Calculated properties

Q: What does r2SCAN give for molybdenum phosphide in P3m1, no. 156?
A: The DOS within ~0.4 eV of EF is 0.393 states/eV per atom.

Q: What does LDA give for Al₈S₃Se₃Te₂ in P3m1, no. 156?
A: The volume per atom is 24.1 Å^3/atom.

Q: What does LDA give for the AsGaInN(112̄0) surface in R3m, no. 160 (7.4 Å thick film)?
A: The surface energy γ is 0.76 J/m².

In experiments on undoped MgSiN2 (wurtzite-type superstructure, orthorhombic, Pna21), the band gap is 5.6 eV (powder, X-ray absorption and emission spectroscopy).
Task: estimate the HSE06@PBE result for O substituting for N (3-fold site) in MgSiN2 in R3m (1 in 14).
Answer: calculated widest gap in the density of states around EF 1.052 eV, calculated electronic gap between occupied and empty levels 1.052 eV, total spin moment ms of the cell 0.999 Bohr magnetons and maximum local spin moment 0.196 Bohr magnetons

Q: What does PBEsol give for the AgAl(112̄0) surface in P6̄m2, no. 187 (10.2 Å thick film)?
A: The mean distance to the closest neighbouring atom is 2.695 Å, the separation of the film's two opposite outermost atomic planes is 8.463 Å and the separation of the closest pair of atoms is 2.643 Å.

Task: estimate the MACE-MPA-0 (machine-learned potential) result for Cl₄Cs₃Rb in Im3̄m, no. 229.
Answer: polycrystalline shear wave velocity 1.544 km s⁻¹ and elastic Debye temperature θD 155.4 K

Q: What does PBE give for an isolated sheet of Bi₂S₃Sb₂Se₃?
A: The mean distance to the closest neighbouring atom is 2.787 Å, the out-of-plane distance between the outermost atoms is 7.082 Å, the unit-cell parameter a is 4.049 Å, the b lattice parameter is 7.025 Å, the average distance between S and its 3 nearest neighbours is 2.803 Å and the average distance between Se and its 3 nearest neighbours is 2.898 Å.

Q: What does rev-vdW-DF2 give for an isolated sheet of Pt₂S₃Se₅Sn₂ in Pm, no. 6 (1-layer slab) (remark: doubtful)?
A: The IP is 5.97 eV.

Q: What does MACE-MPA-0 (machine-learned potential) give for the In₂PSb(112̄0) surface in R3̄m, no. 166 (5.9 Å thick film)?
A: The surface energy γ is 0.35 J/m².

Task: estimate the LDA result for Al on the Cd site in CdHgSTe in R3m, no. 160 (substitution level 1/7) (remark: doubtful).
Answer: energy of substitution -0.55 eV

Q: What does PBEsol give for the CHf₃N₂(001) surface in Immm, no. 71 (9.6 Å thick film)?
A: The calculated band gap is 0.00 eV.

Task: estimate the r²SCAN+rVV10 result for the N₂WZr(112̄0) surface in P6̄m2, no. 187 (3.6 Å thick film).
Answer: calculated band gap 0.00 eV

Q: What does PBE give for a neutral In vacancy (site 2 of 3) in YSc2In3N6 in Cm (24-atom cell) (remark: doubtful: the moment doesn't fit the electron count, so bands are partly filled on this k-mesh)?
A: The total spin moment ms of the cell is 1.627 Bohr magnetons and the maximum local spin moment is 0.225 Bohr magnetons.

Q: What does PBE give for a neutral Cd antisite on the Mg site in CdMgO₃Zn in P3m1, no. 156 (24 atoms/cell)?
A: The avg. 1NN radial relaxation around the defect (+ outward, − inward) is 0.118 Å and the maximum atomic displacement in the host lattice is 0.121 Å.

Task: estimate the PBEsol result for a neutral vacancy on the Pd sublattice in Bi₂Pd₃S₂ in R3̄m, no. 166 (28 atoms/cell).
Answer: maximum atomic displacement in the host lattice 0.443 Å

Experiment gives Sb2SeTe2 (R-3m) a = 4.188, c = 29.937 Å (302 K, diffraction).
Q: What does PBE+D3(BJ) give for tetradymite-type Sb₂SeTe₂ in R3̄m, no. 166?
A: The unit-cell parameter a is 4.188 Å and the unit-cell parameter c is 29.30 Å.